NiRuSi$_2$Ta$_2$ [R3m] by r2SCAN+rVV10 -> volume 15.9 Å³ per atom
Br$_3$Np [P6$_3$/m] by PBEsol -> volume 28.6 Å³ per atom [expt.: volume 29.73 Å³/atom (diffraction)]